Task: estimate the PBE result for hexagonal MoN [P6_3/mmc] (uniaxial strain ∥ [0001]: -1.5%).
Answer: volume 10.0 Å^3/atom
As measured, unstrained MoN (P63mc) has a volume of 10.01 Å³/atom (diffraction).

Task: estimate the PBEsol result for monoclinic BaPO3 [P2_1/c] (uniaxial strain ∥ [100]: +3%).
Answer: volume 17.7 Å^3/atom